When BiNaS2 (alloy, Fm-3m) is measured, the band gap is 1.4 eV (nanostructure, optical absorption). rhombohedral BiNaS2 in R-3m was studied in PBEsol, where its calculated widest gap near the Fermi level equals 1.406 eV and its calculated gap between filled and empty levels equals 1.406 eV.

Experimentally, undoped InBr (Cmcm) has a band gap of 2.13 eV (single crystal, 2 K, wavelength-modulated absorption). The point defect Te(Br) in orthorhombic InBr in Cmcm (1 out of 12) was studied in rev-vdW-DF2, where its calculated widest gap near the Fermi level equals 0.666 eV and its calculated gap between filled and empty levels equals 0.000 eV.

Within PBEsol, N substituting for O (next to 1 I) in Rb2O6IBr in R3m (16.7% N) (remark: doubtful) is found to have a calculated widest gap near the Fermi level of 2.080 eV.

Within HSE06, W2Mo2SeS7 in Cm is found to have a calculated widest gap near the Fermi level of 1.317 eV and a calculated gap between filled and empty levels of 1.317 eV.